ordered Hf0.5Zr0.5TaSi2 (space group Pmm2) (+1% (001) biaxial strain) was studied in DFT (LDA), where its mean atomic volume equals 16.4 A^3/atom.
Within DFT-PBE, scandium tantalate (space group P-4m2) is found to have a mean atomic volume of 10.8 A^3/atom.
Within PBEsol+U, monoclinic titanium monoxide (space group C2/m) ((001) plane strained biaxially by -3%, remaining dimensions unchanged) (remark: doubtful: the average over energy may be far from the value at the Fermi level itself, and can even change the other way) is found to have a mean density of states in a window of roughly ±0.2 eV centred on E_F of 0.291 states/eV per atom.
Within PET-MAD-S 1.6 (machine-learned potential), HgZnS2 (space group P63mc) (remark: without LO-TO splitting) is found to have a maximum zone-center phonon frequency (no LO-TO splitting) of 323 cm⁻¹.
Within DFT-r2SCAN, SrMnSnO4 (space group P212121) is found to have a highest spin magnetic moment among all atomic sites of 4.480 μB.
Within DFT-PBE, Li2AgPb (space group F-43m) is found to have a ρ of 7.140 g/cc, an average distance from each atom to its closest neighbor of 2.918 angstrom, a length of lattice vector a of 6.739 angstrom and an average Pb-site bond length (8 nearest neighbors) of 2.918 angstrom. Experimentally, it has a = 6.678 Å (Li2EX series).
Mg4As2Te (space group P4/mmm) was studied in PBE+D4 (remark: doubtful: it includes the strain energy of another functional's geometry), where its E_f equals -0.33 eV atom⁻¹.
Ni3Cu3Sn2 (space group R-3m) was studied in DFT (LDA), where its calculated bandgap equals 0.00 eV.
AlGa3N4 (space group P-6m2) was studied in HSE06@PBE, where its calculated bandgap equals 2.60 eV. When Al0.25Ga0.75N (alloy) is measured, the optical gap is 4.2 eV (film, nanostructure, 10 K, approximate absorption edge, waveguide layer in GaN quantum dot heterostructure, photoluminescence excitation).
Within rev-vdW-DF2, ordered Hf0.5Ti0.5S2 (space group P-3m1) (+2% (0001) biaxial strain) is found to have a mean atomic volume of 21.1 A^3/atom.
Within SevenNet-l3i5 (machine-learned potential), Cd2HgF6 (space group P-3m1) is found to have an elastic modulus C44 of 32.64 GPa, a Poisson's ratio (Hill) of 0.387, a longitudinal sound speed in the polycrystalline material of 4.184 km s⁻¹, an aggregate shear-wave velocity V_S of 1.796 km s⁻¹ and a Debye temperature from elastic constants of 249.3 K.
Within DFT-r2SCAN, ordered W0.5Mo0.5S1.75Se0.25 (space group Pm) (remark: doubtful: it includes the strain energy of another functional's geometry) is found to have an E_f of -0.92 eV atom⁻¹.
Within PBE+D3(BJ), AuCu3O8 (space group Amm2) (remark: doubtful) is found to have a length of lattice vector a of 9.167 angstrom and a d_max from O to its first coordination shell of 2.047 angstrom.
Within DFT-PBE, rutile tungsten dioxide (space group P42/mnm) is found to have a mean atomic volume of 11.3 A^3/atom. Experimentally, WO2 (P21/c) has a volume of 11.09 Å³/atom (diffraction).
Within DFT-PBEsol, ordered AlAs0.25Sb0.75 (space group R3m) ((0001) plane strained biaxially by +3%, remaining dimensions unchanged) is found to have an average distance from each atom to its closest neighbor of 2.633 angstrom, a shortest Al–neighbor distance in the first coordination shell of 2.489 angstrom and a d_max from Al to its first coordination shell of 2.695 angstrom.
Ta5Ni (space group Cmmm) (under an applied pressure of 7.5 GPa) was studied in SevenNet-l3i5 (machine-learned potential), where its mean atomic volume equals 16.6 A^3/atom.